First-principles data

Task: estimate the MACE-MPA-0 (machine-learned potential) result for WNbSi₄ (P4/mmm).
Answer: shear modulus (Hill average) 157.6 GPa, Young's modulus (Hill average) 389.7 GPa, elastic constant C11 388.4 GPa, elastic constant C12 168.7 GPa, elastic constant C13 141.8 GPa and elastic constant C33 551.4 GPa

Task: estimate the PET-OMat-S (machine-learned potential) result for Re2Co4TlGa (R-3m) (remark: not the ground state).
Answer: shear modulus (Hill average) 47.74 GPa, Young's modulus (Hill average) 131.1 GPa, elastic constant C11 313.6 GPa, elastic constant C12 154.1 GPa, elastic constant C13 123.9 GPa and elastic constant C33 188.0 GPa

Task: estimate the SevenNet-l3i5+D3(BJ) (machine-learned potential) result for Ge5HfN8 (R-3m).
Answer: shear modulus (Hill average) 123.9 GPa, Young's modulus (Hill average) 309.5 GPa, elastic constant C11 406.9 GPa, elastic constant C12 145.9 GPa, elastic constant C13 103.4 GPa and elastic constant C33 346.8 GPa

Q: What does DFT-r2SCAN give for Cd₂ZnTe₃ (I4̄m2)?
A: The shear modulus (Hill average) is 17.12 GPa, the Young's modulus (Hill average) is 45.36 GPa, the elastic constant C11 is 70.28 GPa, the elastic constant C12 is 22.50 GPa and the elastic constant C13 is 36.18 GPa.

Task: estimate the PET-OMat-S (machine-learned potential) result for Mn₂FeCo (Pmm2).
Answer: shear modulus (Hill average) 130.9 GPa, Young's modulus (Hill average) 316.1 GPa, Poisson's ratio (Hill average) 0.207, longitudinal speed of sound in a polycrystal 6.285 km/s, transverse speed of sound in a polycrystal 3.819 km/s and elastic Debye temperature 575.7 K

Task: estimate the PET-OMAD-S (machine-learned potential) result for WVN₂ (Pmm2).
Answer: shear modulus (Hill average) 183.1 GPa, Young's modulus (Hill average) 465.1 GPa, Poisson's ratio (Hill average) 0.270, longitudinal speed of sound in a polycrystal 7.031 km/s, transverse speed of sound in a polycrystal 3.946 km/s and elastic Debye temperature 622.2 K

Task: estimate the DFT-r2SCAN result for zinc-blende ZnS.
Answer: shear modulus (Hill average) 36.63 GPa, Young's modulus (Hill average) 95.31 GPa, elastic constant C11 109.3 GPa, elastic constant C12 65.08 GPa and elastic constant C44 51.35 GPa
In experiments on it, the shear modulus is 33 GPa (cubic, 293 K, polycrystal average from single-crystal data), the Young's modulus is 73.8 GPa (multispectral grade, hot isostatically pressed), the C11 is 98.1 GPa (zinc blende), the C12 is 63 GPa (zincblende, 298 K) and the C44 is 46.13 GPa (β, single crystal).

Q: What does DFT-PBEsol give for InSb?
A: The shear modulus (Hill average) is 20.07 GPa, the Young's modulus (Hill average) is 51.78 GPa, the elastic constant C11 is 59.12 GPa, the elastic constant C12 is 32.04 GPa, the elastic constant C44 is 26.13 GPa and the Poisson's ratio (Hill average) is 0.290.
As measured, it has a shear modulus of 24.2 GPa (zincblende, isotropic polycrystal average), a Young's modulus of 61.9 GPa (zincblende, isotropic polycrystal average), a C11 of 67.2 GPa (single crystal, 298 K, adiabatic), a C12 of 36.7 GPa (single crystal, 298 K, adiabatic), a C44 of 30.2 GPa (ZnS type, single crystal, adiabatic) and a Poisson's ratio of 0.298 (isotropic average of measured elastic constants).

Task: estimate the PBE+D3(BJ) result for rhombohedral Sb₂Se₃ (R3̄m).
Answer: shear modulus (Hill average) 26.69 GPa, Young's modulus (Hill average) 65.94 GPa, elastic constant C11 94.21 GPa, elastic constant C12 25.16 GPa, elastic constant C13 25.74 GPa and elastic constant C33 49.06 GPa

Q: What does PET-OMat-S (machine-learned potential) give for Ga₂Al₂SbPAs₂ (Ama2)?
A: The shear modulus (Hill average) is 37.39 GPa, the Young's modulus (Hill average) is 93.18 GPa, the highest zone-centre vibration of the computed cell is 376.1 cm⁻¹, the energy relative to the Fmm2 order is 12.20 meV/atom, the Poisson's ratio (Hill average) is 0.246 and the Vickers hardness (empirical estimate) is 5.645 GPa.

Task: estimate the DFT-r2SCAN result for MgCo2O4 (Pmmn).
Answer: shear modulus (Hill average) 55.68 GPa, Young's modulus (Hill average) 151.1 GPa, Poisson's ratio (Hill average) 0.357, longitudinal speed of sound in a polycrystal 6.966 km/s and transverse speed of sound in a polycrystal 3.284 km/s

Task: estimate the MACE-MPA-0 (machine-learned potential) result for Al₂Ni (Fm3̄m).
Answer: shear modulus (Hill average) 51.58 GPa, Young's modulus (Hill average) 133.5 GPa, elastic constant C11 171.6 GPa, elastic constant C12 76.06 GPa, elastic constant C44 54.30 GPa and Poisson's ratio (Hill average) 0.294

Q: What does DFT (LDA) give for GeBiSb₃Se₇ (P3m1) (remark: doubtful)?
A: The shear modulus (Hill average) is 33.05 GPa, the Young's modulus (Hill average) is 81.47 GPa, the elastic constant C11 is 108.1 GPa, the elastic constant C12 is 27.79 GPa, the elastic constant C13 is 32.49 GPa and the elastic constant C33 is 65.55 GPa.

Q: What does PET-OMAD-S (machine-learned potential) give for ordered ZnS₀.₈Se₀.₂ (R3m)?
A: The shear modulus (Hill average) is 32.89 GPa and the Young's modulus (Hill average) is 85.72 GPa.

Task: estimate the PET-OMat-S (machine-learned potential) result for Hf₂RuNb₂N₅ (R3m).
Answer: shear modulus (Hill average) 111.4 GPa, Young's modulus (Hill average) 292.1 GPa, elastic constant C11 456.4 GPa, elastic constant C12 186.3 GPa, elastic constant C13 194.5 GPa and elastic constant C33 303.8 GPa

Q: What does PET-MAD-S 1.6 (machine-learned potential) give for ordered W₀.₅Mo₀.₅N (P3m1)?
A: The shear modulus (Hill average) is 64.40 GPa, the Young's modulus (Hill average) is 177.5 GPa, the elastic constant C11 is 313.9 GPa, the elastic constant C12 is 122.0 GPa, the elastic constant C13 is 263.9 GPa and the elastic constant C33 is 546.4 GPa.

Q: What does PET-OMat-S+D3(BJ) (machine-learned potential) give for TiSn₂SSe₅ (P3m1)?
A: The shear modulus (Hill average) is 19.72 GPa, the Young's modulus (Hill average) is 49.89 GPa, the elastic constant C11 is 107.5 GPa, the elastic constant C12 is 32.39 GPa, the elastic constant C13 is 16.57 GPa and the elastic constant C33 is 32.18 GPa.

Q: What does PET-OMat-S (machine-learned potential) give for ScZrCo₂In (Cmmm)?
A: The shear modulus (Hill average) is 43.70 GPa and the Young's modulus (Hill average) is 116.0 GPa.

Q: What does PET-OMat-S+D3(BJ) (machine-learned potential) give for In2Ga4AlAs7 (Imm2)?
A: The shear modulus (Hill average) is 33.19 GPa, the Young's modulus (Hill average) is 84.66 GPa, the Poisson's ratio (Hill average) is 0.276, the Vickers hardness (empirical estimate) is 5.011 GPa, the longitudinal speed of sound in a polycrystal is 4.564 km/s and the transverse speed of sound in a polycrystal is 2.540 km/s.

Q: What does rigid-ion Morse (force field) give for Mg4ZnO5 (I4/m)?
A: The shear modulus (Hill average) is 103.2 GPa, the Young's modulus (Hill average) is 258.1 GPa, the elastic constant C11 is 305.0 GPa, the elastic constant C12 is 104.2 GPa, the elastic constant C13 is 108.6 GPa and the elastic constant C33 is 298.6 GPa.

Task: estimate the EAM (force field) result for PdCo3 (R-3m).
Answer: shear modulus (Hill average) 59.46 GPa, Young's modulus (Hill average) 160.4 GPa, elastic constant C11 275.9 GPa, elastic constant C12 135.3 GPa, elastic constant C13 117.8 GPa and elastic constant C33 297.8 GPa

Task: estimate the MACE-MPA-0 (machine-learned potential) result for LaO (Fm3̄m).
Answer: shear modulus (Hill average) 64.54 GPa, Young's modulus (Hill average) 171.0 GPa, elastic constant C11 269.3 GPa, elastic constant C12 109.9 GPa, elastic constant C44 56.02 GPa and Poisson's ratio (Hill average) 0.325

Q: What does MACE-MPA-0+D3(BJ) (machine-learned potential) give for LiZnPS₄ (I4̄) (pressure: 0.5 GPa)?
A: The shear modulus (Hill average) is 15.55 GPa, the Young's modulus (Hill average) is 41.59 GPa, the elastic constant C11 is 66.78 GPa, the elastic constant C12 is 27.15 GPa, the elastic constant C13 is 37.93 GPa and the elastic constant C33 is 46.85 GPa.

Q: What does GFN1-xTB (tight binding) give for V₄NbN₅ (R3̄m)?
A: The shear modulus (Hill average) is 58.75 GPa, the Young's modulus (Hill average) is 159.6 GPa, the elastic constant C11 is 279.4 GPa, the elastic constant C12 is 199.0 GPa, the elastic constant C13 is 122.9 GPa and the elastic constant C33 is 263.0 GPa.